[GGA-PBEsol] RuCo₂Cu (P4/mmm): electronic density of states near the Fermi level (within about 0.4 eV) = 1.216 states/eV per atom, spin polarisation in the vicinity of the Fermi level = -29.82 %, maximum site-projected spin moment = 1.691 μ_B
[GGA-PBEsol] Zr2CoGe (P21/m), (001) surface, 13.7 Å film: electronic density of states near the Fermi level (within about 0.2 eV) = 0.955 states/eV per atom
[OFR2] Mo₃Ni (Pm3̄n), neutral Ni vacancy, 32-atom host supercell, Mo-rich regime (remark: doubtful: it includes the strain energy of another functional's geometry): defect formation enthalpy ΔH_f = 2.94 eV
[HISS] SrTiPt₂Al (I4̄m2): electronic density of states near the Fermi level (within about 0.4 eV) = 0.650 states/eV per atom
[GGA-PBEsol] SrTeF6 (C2/m), (100) surface, 4.5 Å film: specific surface energy = 0.30 J m-2
[r2SCAN+SOC] BaMg2Si2 (I4/mmm), (100) surface, 9.2 Å film: workfunction = 3.03 eV
[LDA+U] Li2O (Fm-3m), Cr substituting for Li, 1 in 32: computed maximum gap around the Fermi energy = 1.994 eV, computed HOMO-LUMO energy gap ΔE_HL = 1.968 eV [measured: undoped Li2O (Fm-3m): band gap 8.0 eV]
[HSE] La2PtAs2 (P63/mmc): electronic density of states near the Fermi level (within about 0.2 eV) = 0.105 states/eV per atom
[HSE03] (100)-oriented Ga₅Al₇ surface (C2/m), 19.7 Å thick film (remark: doubtful: it includes the strain energy of another functional's geometry): specific surface energy = 0.66 J m-2
[HSE] Mg4PdBi (C2/c), (001) surface, 5.3 Å film: computed band gap = 0.00 eV
[PET-OMat-S (machine-learned potential)] ordered Y₂HfAs₂.₅P₀.₅ (Cm): bulk modulus K = 91 GPa
[AM05] V₂IrCoGe₂ (Pm): computed maximum gap around the Fermi energy = 0.376 eV, computed HOMO-LUMO energy gap ΔE_HL = 0.376 eV
[DFT-LDA] Ru₃PtGeSi₃, film, in (110) orientation,, around 11 angstroms thick, outermost silicon swapped out for lead: workfunction = 4.18 eV
[r²SCAN] Ca9Bi3N2 (P-3m1), neutral N vacancy, 28-atom cell: electronic density of states near the Fermi level (within about 0.4 eV) = 0.481 states/eV per atom
[GGA-PBEsol] (010)-oriented SrZnO₂ surface (Pnma), 5.0 Å thick film: valence band maximum below the vacuum level = 4.11 eV
[BEEF-vdW] ScHf₂NbO₈ (I4̄), neutral O vacancy (3-fold site), simulation box of 24 atoms (remark: doubtful: a missing or small moment may come from starting with too little spin, or none): computed maximum gap around the Fermi energy = 3.288 eV, computed HOMO-LUMO energy gap ΔE_HL = 0.000 eV
[HSE] Y₃PdIn₂Al₃ (P31m), neutral H in an interstitial position, simulation box of 27 atoms: electronic density of states near the Fermi level (within about 0.4 eV) = 0.261 states/eV per atom
[PBEsol+DMFT] (010)-oriented MnSnSb₂O₈ surface (Cmmm), 3.4 Å thick film (remark: not the ground state): maximum long-time d-shell magnetic moment in the paramagnetic phase = 3.855 μ_B, largest instantaneous d-shell moment m_inst = 3.937 μ_B
[HSE] (100)-oriented CaAl₂Te₄ surface (P4/nbm), 8.0 Å thick film: mean NN distance = 2.713 Å, height difference between the highest and lowest nuclei in the film = 7.077 Å, closest atom–atom distance = 2.605 Å
[HSE] Ba2SrSnTe4 (Amm2): average distance between Sr and its 6 nearest neighbours = 3.426 Å
[HSE] CaY₂SnO₆ (R3), Ca-site Zn, 1/4 substitution: computed maximum gap around the Fermi energy = 5.115 eV, computed HOMO-LUMO energy gap ΔE_HL = 5.115 eV
[GGA-PBEsol] MoCrC₂ (P6₃/mmc), Cr-site vanadium, 1/8 substitution: lattice constant a = 2.821 Å, c-axis length = 10.80 Å, mean dopant–neighbour distance over the 6 closest atoms = 2.092 Å, relative change in mean atomic volume = 0.568 %
[optB88-vdW] Ba₃Pd₃Cu, film, in (001) orientation,, ca. 15 Å thick, in the ordered crystal's own setting, outermost Pd sites occupied by Zn: workfunction = 1.51 eV
[HSE] MnCoNi2 (I4/mmm), (100) surface, 3.5 Å film (remark: doubtful: it includes the strain energy of another functional's geometry): specific surface energy = 1.37 J m-2
[HSE] (100)-oriented SrTiN₂ surface (P4/nmm), 17.3 Å thick film: E_vac − E_CBM = 1.70 eV
[PET-OMat-S (machine-learned potential)] Sn3Ge2 (I-4m2), neutral Ge-on-Sn antisite (site 2 of 3), 30-atom cell, Sn-rich: defect formation enthalpy ΔH_f = -0.05 eV
[r2SCAN+rVV10] (100)-oriented Hf₃CoGe₂ surface (Pnma), 10.5 Å thick film: workfunction = 4.25 eV
[HSE] Sc₂NiGa (P4/mmm): electronic density of states near the Fermi level (within about 0.2 eV) = 0.472 states/eV per atom, average Fermi velocity = 5.028 10⁵ m/s
[optB88-vdW] (101)-oriented Pd₃Cu₂ surface (P4/mmm), 10.8 Å thick film (remark: doubtful: it includes the strain energy of another functional's geometry): specific surface energy = 1.86 J m-2
[r2SCAN+D3(BJ)] ordered BiOBr₀.₅I₀.₅ (P4mm), freestanding sheet, 1 layer thick (remark: doubtful): E_vac − E_CBM = 4.82 eV
[HSE] (101̄0)-oriented Ti₂Co₃Ge surface (P6₃/mmc), 12.5 Å thick film: computed band gap = 0.00 eV
[vdW-DF3-opt1] MnP-type IrSi (Pnma), (010) surface, 9.7 Å film: electronic density of states near the Fermi level (within about 0.2 eV) = 0.535 states/eV per atom